[r²SCAN+rVV10] HeNiO2 (space group R-3m): density = 3.46 g/cm³, cohesive energy = 3.32 eV/atom
[DFT (r2SCAN)] ThTe (space group Pm-3m): shear modulus = 54.4 GPa, Young's modulus = 135 GPa
[DFT (r2SCAN)] LiAlB14 (space group Imma): formation energy = -0.19 eV per atom
[PBE+D3] β-KBiP2Se6: volume = 26.2 Å³ per atom [measured: volume 27.13 Å³/atom (diffraction)]
[r²SCAN+rVV10] KGe3As3 (space group Pnma): calculated least direct gap = 1.03 eV
[DFT (r2SCAN)] Cs2Be2PtSe4 (space group C2/m): volume = 25.8 Å³ per atom
[r²SCAN+rVV10] K3Bi (tripotassium bismuthide) (space group P63/m): density = 2.60 g/cm³, energy above competing phases = 60 meV/atom, states at Fermi level = 0.07 per eV per atom [measured: K3Bi (hexagonal, P63/mmc): density 2.98 g/cm³ (calculated density)]
[r²SCAN+U] Mg4FeO5 (space group R-3m) (remark: the magnetic order is undecided): net magnetic moment = 0.40 μB per atom
[r²SCAN+U] LiMn2O4 (lithium manganate) (space group P-3m1): density = 4.41 g/cm³ [measured: LiMn2O4 (spinel, Fd-3m): density 4.2 g/cm³ (theoretical (X-ray) density)]
[DFT (r2SCAN)] UPtAsH (space group P3m1): net magnetic moment = 0.00 μB per atom
[r²SCAN+rVV10] vacancy-ordered double perovskite rubidium hexaiodopalladate(IV): calculated band gap = 0.00 eV
[hybrid DFT (HSE06)] Tl2MgSnSe4 (space group P42/mcm): calculated least direct gap = 1.40 eV
[r²SCAN+rVV10] SrCaCu4S4 (space group P-3m1): bulk modulus = 84 GPa, shear modulus = 34 GPa, Young's modulus = 90 GPa
[DFT (r2SCAN)] AgAsP3Br (space group P21): volume = 23.7 Å³ per atom
[DFT (r2SCAN)] LuOCl (lutetium oxide chloride) (space group R-3m): volume = 19.0 Å³ per atom
[DFT (PBEsol)] LuUO4 (space group P4/mmm): density = 10.94 g/cm³, states at Fermi level = 0.84 per eV per atom
[DFT (PBE)] Rb2PtAs2 (space group Cmmm): volume = 31.6 Å³ per atom
[DFT (r2SCAN)] SrPbCu4O4 (space group C2), no spin: shear modulus = 12 GPa, Young's modulus = 34 GPa
[hybrid DFT (HSE06)] Bi2TeI (space group R-3m): calculated band gap = 0.25 eV
[DFT (PBE)] TlYbI3 (space group Cmcm): net magnetic moment = 0.00 μB per atom
[DFT (r2SCAN)] K2GaAlTe4 (space group I-4): formation energy = -0.87 eV per atom
[DFT (PBE)] Ni4Ga5 (space group C2/m): density = 8.08 g/cm³, energy above competing phases = 32 meV/atom, cohesive energy = 3.94 eV/atom, states at Fermi level = 0.43 per eV per atom
[diffusion Monte Carlo on cohesion (with LDA's fixed nodes)] RbK2Mg2F7 (space group I4/mmm): cohesive energy by diffusion Monte Carlo = 4.47 eV per atom
[DFT (PBE)] KMnCrF6 (space group F-43m): largest atomic moment = 4.12 μB, magnetisation = 0.00 T